Calculated properties

* ZnSnS2 [Pmm2]: DFT (PBEsol) mean atomic volume 20.6 Å^3/atom
* PtCo3Ge2Si2 [Pm]: DFT (PBEsol) calculated band gap 0.00 eV
* SrCaZr₂O₆ [#44], under 5 GPa: LAK calculated band gap 4.58 eV
* FePd₃B₄ [#6]: PET-OMat-S (machine-learned potential) mean atomic volume 10.0 Å^3/atom
* Ba₄PdO₆ [#167], under biaxial strain of +1.6% in the (10-10) plane: HSE06@PBE calculated direct gap Eg,dir 2.883 eV
* nitratine (sodium nitrate) [#167], under +2.25% shear between [0001] and [11-20]: DFT-LDA CBM effective mass 2.27 mₑ
* RbBi₂ [#227]: PET-OMAD-S (machine-learned potential) K0 30 GPa
* corundum-type In2O3 [R-3c], +1.5% shear strain between [1-100] and [0001]: r2SCAN+D3(BJ) (remark: without LO-TO splitting) highest Γ-point phonon frequency 619 1/cm; vs observed: In2O3 (R-3c): highest zone-centre phonon 590 cm⁻¹ (the highest Raman-active mode, of Eg symmetry, at room temperature, by Raman scattering, on a powder)
* CoNiAl [P3m1]: SCAN net spin moment 0.65 μ_B/atom
* Mo₃CrN₄ [#164], ε = +1.6% along [1-100], all other strain components zero: DFT (r2SCAN) density of states N(E) averaged over approximately EF ± 0.2 eV 0.577 states/eV per atom, strain energy Es 4.529 meV atom⁻¹, axial stress under uniaxial loading (tensile positive) 9.168 GPa
* Sn₂Ge₂P₂IBr, 2D sheet, strained +1.5% along both in-plane axes: DFT (r2SCAN) (remark: doubtful) ionization potential 5.43 eV
* Sb10Te3 [R-3m]: DFT-LDA (remark: doubtful: it includes the strain energy of another functional's geometry) ΔHf -0.04 eV per atom
* BiNbO4 [Pnna]: DFT (PBE) (remark: doubtful: it includes the strain energy of another functional's geometry) relative energy vs. the P-4m2 polymorph -266.6 meV atom⁻¹
* MgZn4S5 [R3m], at 16 GPa: PET-MAD-S 1.6 (machine-learned potential) mean atomic volume 17.2 Å^3/atom
* Hf₃Fe₅B₂ [#127]: DFT (PBE) highest spin magnetic moment among all atomic sites 0.360 μ_B
* CaCu5-type YCu₅ [#191]: SevenNet-0 (machine-learned potential) ΔHf -0.19 eV per atom
* CuAg₂TeS₃Cl [#8]: DFT (PBE) lowest ω_opt(Γ) (< 0 if imaginary) 32.93 1/cm
* SnMoS₃Se [#156], under 1.5 GPa: rVV10 relative volume variation -3.608 %
* sinoite (disilicon dinitride oxide), (010) in-plane biaxial strain of +2.4%, no out-of-plane cell relaxation: DFT (PBEsol) avg. NN distance rNN 1.688 Å, d_min(Si–first shell) 1.649 Å, largest Si–ligand distance in the first coordination shell 1.752 Å
* LiCo6P4 [P-6m2]: DFT (PBE) ΔHf -0.66 eV per atom
* MoReTe₄ [#8]: rev-vdW-DF2 density of states N(E) averaged over approximately EF ± 0.2 eV 0.420 states/eV per atom
* gallium nitride, under biaxial strain of -1% in the (0001) plane: DFT (r2SCAN) mean atomic volume 11.2 Å^3/atom; vs observed: unstrained GaN (P63mc): volume 11.52 Å³/atom (diffraction)
* MnAs2FeO6 [R3m]: DFT (PBE) ΔHf -1.27 eV per atom
* titanium disilicide [#225]: DFT (r2SCAN) net spin moment 0.24 μ_B/atom
* Sr2MgWO6 [I4/m], -0.8% uniaxial strain along [001]: HSE06@PBE calculated direct gap Eg,dir 4.854 eV; vs observed: unstrained Sr2MgWO6 (I4/m): optical gap 3.6 eV (onset of absorption, approximate)
* MgCdZn2S4 [Pm]: MACE-MPA-0+D3(BJ) (machine-learned potential) (remark: without LO-TO splitting) highest Γ-point phonon frequency 346 1/cm
* Li₂GaAlO₄ [#20], (001) in-plane biaxial strain of +2%, no out-of-plane cell relaxation: DFT (PBE) CBM effective mass 0.45 mₑ
* Mg₇Li [#187], under biaxial strain of -1.5% in the (0001) plane: vdW-DF-C09 density of states N(E) averaged over approximately EF ± 0.2 eV 0.383 states/eV per atom, strain energy Es 2.762 meV atom⁻¹, mean biaxial stress (tension positive) -1.318 GPa
* Ti₃MoAl₈ [#44], (001) in-plane biaxial strain of +3%, no out-of-plane cell relaxation: MACE-MPA-0 (machine-learned potential) strain energy Es 22.66 meV atom⁻¹, mean biaxial stress (tension positive) 7.078 GPa
* ordered CdSe₀.₂₅Te₀.₇₅ [#156], under biaxial strain of -1% in the (0001) plane: DFT (PBE) calculated band gap 0.28 eV
* perovskite lanthanum scandate: r2SCAN+rVV10 (remark: doubtful: it includes the strain energy of another functional's geometry) relative energy vs. the I4/mcm polymorph -51.26 meV atom⁻¹
* Ga₂ScAlO₆ [#1], under biaxial strain of +1.5% in the (100) plane: DFT (r2SCAN) mean atomic volume 10.9 Å^3/atom